Simulation summary

formula, symmetry, functional, remark, result, measured
(101)-oriented Ti5Be3 surface, No. 123, DFT (r2SCAN), -, specific surface energy 2.5 J m⁻², -
BiCrO4, No. 141, DFT (r2SCAN), -, ΔHf -1.7 eV atom⁻¹, -
ZrSn2, No. 70, DFT (r2SCAN), -, average volume per atom 23 Å³/atom, -
La3SnTe2, No. 15, r²SCAN+rVV10, -, magnetic moment per atom 0.0 μ_B/atom, -
spiroffite-type Co2Te3O8, -, r²SCAN+U, without scattering by spins, "a-axis lattice thermal conductivity κ_lat at 300 K (r2SCAN+U, phonon BTE) 2.68 W/mK; r2SCAN+U phonon thermal conductivity in the b direction at 300 K from the Boltzmann transport equation 2.45 W/mK; lattice thermal conductivity along the c axis at 300 K (BTE, r2SCAN+U) 2.83 W/mK; phonon thermal conductivity κph in the direction where it is highest, from the Boltzmann equation with r2SCAN+U at 300 K 3.04 W/mK; κl,avg (300 K, isotopically pure, BTE, r²SCAN+U) 2.63 W/mK", -
BaSrZrSnO6, No. 216, r²SCAN+rVV10, -, modulus of elasticity in shear 101 GPa; elastic modulus (E) 252 GPa, -
Ca2Al2Se5, No. 164, r²SCAN+rVV10, -, average volume per atom 26 Å³/atom, -
(01-3)-oriented Hg4In3 surface, No. 2, DFT (r2SCAN), -, specific surface energy 0.3 J m⁻², -
SrRhBi, P21/c, "r²SCAN, from the Fermi surface", -, direction-averaged plasma frequency 1.91 eV, -
Lu2MnSe4 spinel, -, "r²SCAN with the gap of HSE06, with independent particles", -, extinction coefficient k of the film at 248 nm 1.42; real part of the film's complex refractive index at 248 nm 2.38, -
A15 Nb3Ge, Pm-3n, DFT (r2SCAN), -, average volume per atom 17 Å³/atom, volume 17.25 Å³/atom (diffraction)
Cs2PtC2, No. 164, DFT (r2SCAN), -, ΔHf -0.2 eV atom⁻¹, -
beta-Ga2Se3, Cc, "a thermal average over PBEsol's bands (fitted to HSE06's, with spin-orbit coupling)", -, conduction-band conductivity mass m*σ based on HSE06 band energies 0.188 m₀; valence-band conductivity effective mass based on HSE06 bands 0.569 m₀, -
brownmillerite-type Ca2Al2O5, -, DFT (r2SCAN), without LO-TO splitting, highest Γ-point phonon frequency 825 cm^-1, -
HoFeO3, Pnma, Boltzmann equation in r²SCAN, -, "off-diagonal share of the lattice thermal conductivity at 300 K from r2SCAN Boltzmann transport 10.58 %; mean relative phonon linewidth at 300 K (BTE, r2SCAN) 2.81 %", -
Hf2CuAl3, No. 166, DFT (r2SCAN), the magnetic order is undecided, magnetic moment per atom 0.1 μ_B/atom, -